Calculated properties

Calculations on C1 Hf2 N2 V1 [No. 156] (on the lattice of Hf2ZrCN2) with PBE yield a theoretical E_gap of 0.00 eV. Calculations on HgAs2O6 [P-31m] (+2.25% biaxial strain in the (0001) plane) with GW (G₀W₀@PBE) yield a theoretical E_gap of 1.71 eV. With PBE0@PBE, we obtain for Hf1 Pt1 S4 [No. 10] a theoretical E_gap of 1.92 eV. Calculations on Cd1 S2 Zn1 [No. 156] (-0.5% biaxial strain in the (0001) plane) with PBEsol yield a theoretical E_gap of 1.24 eV. Calculations on inverse spinel MgGa2O4 [Imma] with HSE06@PBE yield a theoretical E_gap of 4.39 eV. Calculations on Bi1 Ga2 N3 [No. 8] with PBEsol yield a theoretical E_gap of 0.58 eV. With BLYP, we obtain for Co5 Ni1 Pd1 [No. 8] (+2% biaxial strain in the (001) plane) a theoretical E_gap of 0.00 eV. Calculations on Co2 Ni1 Si2 V1 [No. 11] (+1% uniaxial strain along [001]) with revPBE yield a theoretical E_gap of 0.00 eV. With HSEsol, we obtain for Ge1 O6 Ti2 [No. 21] (+2.4% uniaxial strain along [100], other dimensions held) a theoretical E_gap of 5.28 eV. With HSE06, we obtain for Ge1 S3 Sn4 Te2 [No. 160] (remark: doubtful: the gap is so narrow that the bands may be crossed or inverted) a theoretical E_gap of 0.09 eV. With r2SCAN+rVV10, we obtain for Al1 Ga1 N2 [No. 156] (-3% biaxial strain in the (11-20) plane) a theoretical E_gap of 3.57 eV. With GW (G₀W₀@PBE), we obtain for 2H-AgAlO2 a theoretical E_gap of 2.59 eV. In the lab, AgAlO2 (β, cristobalite type) shows a band gap of 2.83 eV. Calculations on C1 Ge1 Si1 Sn1 [No. 156] (+1.6% biaxial strain in the (0001) plane) with HSE06 (remark: doubtful: the step to a band edge, which was taken from another method's bands, may not hold here) yield a theoretical E_gap of 0.00 eV. Calculations on O9 Pb3 Sn1 Ti2 [No. 99] with HSE06 yield a theoretical E_gap of 2.89 eV. Calculations on a two-dimensional crystal of Bi2 Se1 Te2 with HSE06 yield a theoretical E_gap of 1.35 eV. Calculations on CuAlCr2Te6 [R3] with HSE06 yield a theoretical E_gap of 0.00 eV. Calculations on ilmenite CdSnO3 (+2% biaxial strain in the (10-10) plane) with PBEsol yield a theoretical E_gap of 0.94 eV. Experiment gives unstrained CdSnO3 (ilmenite, R-3) a band gap of 3.07 eV. Calculations on Ge3 Si8 Sn1 [No. 156] (+2% uniaxial strain along [0001]) with PBEsol yield a theoretical E_gap of 0.00 eV. With PBE0, we obtain for wurtzite BP [No. 186] a theoretical E_gap of 2.49 eV. When BP (F-43m) is measured, the band gap is 2.0 eV (298 K). Calculations on spinel Sn3N4 [Fd-3m] with B3LYP yield a theoretical E_gap of 2.00 eV. As measured, it has a band gap of 1.55 eV (γ, spinel). With LAK, we obtain for a two-dimensional crystal of Br1 Li1 (+3.2% biaxial strain in its plane) a theoretical E_gap of 5.88 eV. With r²SCAN, we obtain for Bi2 O6 Ti1 Zn1 [No. 38] a theoretical E_gap of 3.26 eV. Calculations on In3N2Sb [I-4m2] with LDA (VWN) yield a theoretical E_gap of 0.00 eV. Calculations on SrBaHfTiO6 [P4/mmm] with rSCAN yield a theoretical E_gap of 2.31 eV. With GW (G₀W₀@PBE), we obtain for Cd1 S1 Se1 Zn1 [No. 25] (-1% biaxial strain in the (001) plane) a theoretical E_gap of 1.61 eV. When Cd0.5Zn0.5S0.5Se0.5 (wurtzite, P63mc) is measured, the band gap is 2.43 eV (film, 300 K, optical transmission). Calculations on MgCl2 [P42/mnm] (-2% biaxial strain in the (001) plane) with PBE+D3 yield a theoretical E_gap of 4.25 eV. In the lab, unstrained MgCl2 (R-3m) shows a band gap of 7.5 eV (estimated from Cl K X-ray emission and absorption spectra). Calculations on Ge1 S2 Se2 Sn1 [No. 6] (+2.4% uniaxial strain along [001]) with vdW-DF-cx yield a theoretical E_gap of 0.17 eV. Calculations on Cr1 Nb1 Se2 [No. 187] with r²SCAN (remark: not the ground state) yield a theoretical E_gap of 0.00 eV. With PBE, we obtain for Ta2Si [I4/mcm] (+3% biaxial strain in the (100) plane) a theoretical E_gap of 0.00 eV. Experiment gives unstrained Ta2Si (I4/mcm) a band gap of 0 eV (metallic, no gap). With WC, we obtain for C2 Hf1 Zr1 [No. 166] a theoretical E_gap of 0.00 eV. With LDA, we obtain for 4H-SiC (started as P63mc (form 2)) a theoretical E_gap of 2.18 eV. When it is measured, the band gap is 3.2 eV (4H, indirect). Calculations on F1 Li1 [No. 225] with GW (G₀W₀@PBE) yield a theoretical E_gap of 13.25 eV. Measurements on it find a band gap of 13.7 eV (single crystal, direct).